Simulation summary

With r²SCAN, we obtain for Ge1 Mo1 Si1 W1 (P3m1, #156) a ρ(300 K) of 18.2 μΩ-cm.
With PBEsol, we obtain for Co6 Ta1 Ti1 (P-6m2, #187) a ρ(300 K) of 18.9 μΩ-cm.
Calculations on alpha-hafnium with PBEsol yield a ρ(300 K) of 29.7 μΩ-cm. In experiments on it, the resistivity is 35.1 μΩ cm (hcp, 293 K).
Calculations on rock-salt YAs (Fm-3m) with r²SCAN (remark: doubtful) yield a ρ(300 K) of 34.6 μΩ-cm.
Calculations on AlB2-type yttrium diboride (P6/mmm, #191) with PBEsol yield a ρ(300 K) of 12.9 μΩ-cm. Experiment gives it a resistivity of 39 μΩ cm (300 K).
Calculations on fcc iridium (Fm-3m, #225) with PBEsol yield a ρ(300 K) of 4.3 μΩ-cm. Experimentally, it has a resistivity of 5.3 μΩ cm (298 K, near room temperature).
With PBEsol, we obtain for Ca1 Cu5 (P6/mmm, #191) a ρ(300 K) of 5.5 μΩ-cm.
Calculations on hexagonal silver oxide (P-3m1, #164) with r²SCAN yield a ρ(300 K) of 36.9 μΩ-cm.
Calculations on Ca3 N1 Sn1 (Pm-3m, #221) with r²SCAN yield a ρ(300 K) of 53.2 μΩ-cm.
Calculations on Hf1 Zn2 (Fd-3m, #227) (in the unit cell of HfW2) with r²SCAN yield a ρ(300 K) of 61.7 μΩ-cm.
With r²SCAN, we obtain for face-centered cubic aluminum (pressure: 3 GPa) a ρ(300 K) of 1.9 μΩ-cm. Experimentally, Al (Fm-3m) at ambient pressure has a resistivity of 2.82 μΩ cm (300 K).
With PBEsol, we obtain for Ir3 Pt1 (P-6m2, #187) a ρ(300 K) of 15.5 μΩ-cm.
With PBEsol, we obtain for B2 RuAl (Pm-3m) (+1.6% uniaxial strain along [110], other dimensions held) a ρ(300 K) of 7.2 μΩ-cm. In the lab, unstrained RuAl (Pm-3m) shows a resistivity of 14.3 μΩ cm (polycrystal, 300 K, van der Pauw).
Calculations on rhodium aluminide (P63/mmc, #194) with PBEsol yield a ρ(300 K) of 9.0 μΩ-cm.
Calculations on rubidium (Im-3m, #229) (-1.6% equibiaxial strain in (001)) with r²SCAN (remark: doubtful: the k-mesh, or the interpolation on it, may be too coarse) yield a ρ(300 K) of 5.1 μΩ-cm. Measurements on unstrained Rb (Im-3m) find a resistivity of 12 μΩ cm (291 K).
Calculations on ordered Zr0.5Ti0.5N (P4/mmm, #123) (m/n superlattice, m = 1, n = 1) with r²SCAN yield a ρ(300 K) of 26.0 μΩ-cm.